Q: What does DFT (PBE) give for ScInGe (F-43m) (remark: without LO-TO splitting)?
A: The highest-frequency Γ mode without LO–TO splitting is 176 cm⁻¹.

Task: estimate the DFT (PBEsol) result for Ba₂ZnN₂ (I4/mmm, #139) (ε_biax = -3% in the (100) plane, all other strains zero) (remark: without LO-TO splitting).
Answer: highest-frequency Γ mode without LO–TO splitting 683 cm⁻¹

Task: estimate the PBE+D3(BJ) result for AlCu₂InO₄ (P3̄m1, #164) (-1.6% (0001) biaxial strain) (remark: without LO-TO splitting).
Answer: highest-frequency Γ mode without LO–TO splitting 748 cm⁻¹

Q: What does MACE-MPA-0 (machine-learned potential) give for MgGeSi2O6 (R3) (remark: doubtful: it relaxed to a cell whose proportions differ from the given one's by over 8%; without LO-TO splitting)?
A: The highest-frequency Γ mode without LO–TO splitting is 782 cm⁻¹.

Task: estimate the DFT (PBE) result for MgO (ε_biax = +1.6% in the (111) plane, all other strains zero) (remark: without LO-TO splitting).
Answer: highest-frequency Γ mode without LO–TO splitting 343 cm⁻¹
As measured, unstrained MgO (rocksalt, Fm-3m) has a highest zone-centre phonon of 396 cm⁻¹ (single crystal, 300 K, infrared spectroscopic ellipsometry).

Q: What does DFT (PBE) give for CoSO4 (Cmcm) (at 1.5 GPa) (remark: without LO-TO splitting)?
A: The highest-frequency Γ mode without LO–TO splitting is 1145 cm⁻¹.

Q: What does GFN1-xTB (tight binding) give for In₅P₄As (Imm2, #44) (remark: without LO-TO splitting)?
A: The highest-frequency Γ mode without LO–TO splitting is 346 cm⁻¹.

Task: estimate the MACE-MPA-0+D3(BJ) (machine-learned potential) result for 1T-SnSe₂ (ε_[112̄0] = +0.5%, uniaxial) (remark: without LO-TO splitting).
Answer: highest-frequency Γ mode without LO–TO splitting 212 cm⁻¹

Q: What does EAM (force field) give for L12 Ni₃Fe (Pm3̄m, #221) (under 7.5 GPa pressure) (remark: without LO-TO splitting)?
A: The highest-frequency Γ mode without LO–TO splitting is 482 cm⁻¹.

Q: What does DFT (PBE) give for Al₃As₂Sb (P3m1, #156) (remark: without LO-TO splitting)?
A: The highest-frequency Γ mode without LO–TO splitting is 359 cm⁻¹.

Q: What does DFT (PBE) give for TiFe (Pm3̄m, #221) (remark: without LO-TO splitting)?
A: The highest-frequency Γ mode without LO–TO splitting is 244 cm⁻¹.

Q: What does MACE-MPA-0 (machine-learned potential) give for Li₂PbSn (P4/mmm, #123) (+3% strain along the [110] axis, no transverse cell relaxation) (remark: without LO-TO splitting)?
A: The highest-frequency Γ mode without LO–TO splitting is 261 cm⁻¹.

Q: What does PET-OMAD-S (machine-learned potential) give for HfSnO₄ (Cmmm, #65) (remark: without LO-TO splitting)?
A: The highest-frequency Γ mode without LO–TO splitting is 749 cm⁻¹.

Task: estimate the MACE-MPA-0 (machine-learned potential) result for Zr3Ag (Pm-3m) (-1.5% biaxial strain in the (001) plane, other dimensions held) (remark: without LO-TO splitting).
Answer: highest-frequency Γ mode without LO–TO splitting 191 cm⁻¹

Task: estimate the PET-MAD-S 1.6 (machine-learned potential) result for Ta₅NbN₆ (Cm, #8) (remark: without LO-TO splitting).
Answer: highest-frequency Γ mode without LO–TO splitting 701 cm⁻¹

Task: estimate the PET-OMAD-S (machine-learned potential) result for CdZnO₂ (P3m1, #156) (-0.75% (0001) biaxial strain) (remark: without LO-TO splitting).
Answer: highest-frequency Γ mode without LO–TO splitting 538 cm⁻¹